Calculated properties

* MgPtSn (Pnma): DFT-r2SCAN permittivity at 633 nm (ε1) -3.7, permittivity at 633 nm (ε2) 15
* tetragonal MnPt$_{9}$Al$_{2}$ (P4/mmm): DFT-r2SCAN log moment slope with log volume 0.54, hydrostatic bulk modulus 239 GPa
* LaCoO3 (C2/c): DFT-HSE06 calculated least direct gap 3.78 eV, calculated band gap with spin-orbit coupling 3.64 eV; vs measured: LaCoO3 (R-3c): band gap 0.3 eV (at an unstated temperature, by optical conductivity); LaCoO3 (perovskite, R-3c): band gap 0.5 eV (low-spin state, t2g to eg gap)
* Ba3CeScS6 (R-3c): r2SCAN+rVV10 electron density of states mass 5.4 m_e, effective density of conduction states at 300 K 3.2e+20 per cm³, distance to the next conduction band of its spin 0.03 eV, hole density of states mass 17 m_e, effective density of valence states at 300 K 1.8e+21 per cm³, distance to the next valence band of its spin 0.03 eV
* FePt (I41/amd): DFT-r2SCAN plasma frequency 5.79 eV, rms Fermi velocity 4.85 ×10⁵ m/s, resistivity times mean free path 10.0 ×10⁻¹⁶ Ω m², lowest plasma frequency 5.68 eV, highest plasma frequency 5.99 eV, resistivity times mean free path along best axis 8.86 ×10⁻¹⁶ Ω m²
* orthorhombic MgNiCoO$_{4}$ (Imma): r2SCAN+U quadrupole coupling size (Ni) 31.2 MHz, highest NQR line (Ni) 15.7 MHz, field gradient Vzz (Co) 2.51 ×10²¹ V/m², field gradient's asymmetry (Co) 0.08, quadrupole coupling size (Co) 25.5 MHz, highest NQR line (Co) 5.46 MHz
* rhombohedral AgAu$_{4}$Zn$_{10}$ (R$\bar{3}$m): DFT-r2SCAN energy of formation -0.10 eV/atom
* Y12InGa6 (Im-3): DFT-r2SCAN permittivity at 633 nm (ε1) -1.0, permittivity at 633 nm (ε2) 24
* triclinic C$_{26}$H$_{28}$O$_{2}$S$_{4}$ (P$\bar{1}$): r2SCAN+rVV10 bulk modulus 13 GPa
* orthorhombic Ca$_{2}$SnGe (Amm2): DFT-r2SCAN mean interband ε2 from 800 to 2500 nm 5.2
* monoclinic indium pyrosilicate (C2/m): DFT-r2SCAN shear modulus 69.0 GPa, Young's modulus 182 GPa, Poisson ratio 0.32, density 5.01 g/cm³, hydrostatic bulk modulus 168 GPa, universal anisotropy index 0.47; vs measured: density 5112 kg/m³
* Ni5ZnSb (P4/mmm): DFT-r2SCAN mean Bader basin volume (Ni) 12.0 Å³, mean Bader basin volume (Zn) 10.4 Å³, mean Bader basin volume (Sb) 20.0 Å³
* CaRhSn2 (Cmcm): DFT-r2SCAN permittivity at 633 nm (ε1) 1.3, permittivity at 633 nm (ε2) 13
* orthorhombic ScAg$_{3}$ (Pmmn): DFT-r2SCAN states at the Fermi level 0.45 per eV per atom
* tetragonal Tl$_{2}$MgSnSe$_{4}$ (I$\bar{4}$2m): r2SCAN+rVV10 bulk modulus 31 GPa
* rhombohedral rubidium metaborate (R$\bar{3}$c): DFT-r2SCAN field gradient Vzz (Rb) -1.22 ×10²¹ V/m², field gradient's asymmetry (Rb) 0.99, quadrupole coupling size (Rb) 3.93 MHz, highest NQR line (Rb) 2.26 MHz, field gradient Vzz (B) 2.44 ×10²¹ V/m², field gradient's asymmetry (B) 0.77